crystal; symmetry; case; method; remark; result; experimental value
HfMoS3Te; P3m1; at 2 GPa; PBEsol+DMFT; -; calculated band gap 0.00 eV; -
Hf2WCu; P4/mmm; -; LDA; -; lowest optical phonon at the zone centre (negative if imaginary) 96.01 cm⁻¹; -
CuPt-type InGaP2; -; -; r²SCAN; -; calculated smallest direct gap 1.079 eV; band gap 1.85 eV (CuPt-ordered, 298 K, ordered alloy, smallest gap observed)
FrLuO2; P63/mmc; -; r2SCAN+D3(BJ)-ATM; -; volume 18.3 Å³ per atom; -
Al2GaN2As; P3m1; -; HSE06; -; volume 13.8 Å³ per atom; -
SnSi2C; R3m; -; PBEsol; -; highest zone-centre vibration of the computed cell 715.7 cm⁻¹; -
SAt; P-1; on the lattice of SeAt; rVV10; without LO-TO splitting; highest zone-center phonon 397 cm⁻¹; -
ZnGa2SiP4; I-42m; -; LDA; -; volume 19.2 Å³ per atom; -
hexagonal CdTe; -; -; r²SCAN; -; volume 35.3 Å³ per atom; CdTe (F-43m): volume 34.01 Å³/atom (diffraction)
CaCu2As2; P-3m1; -; PBEsol; -; phonon-limited resistivity at 300 K 24.5 μΩ cm; -
CuFeSe2; P-4m2; -; r2SCAN-L; not the ground state; magnetic moment 0.99 μB per atom; -
In2S2Te; I41md; -; HSE06; -; calculated band gap 2.45 eV; -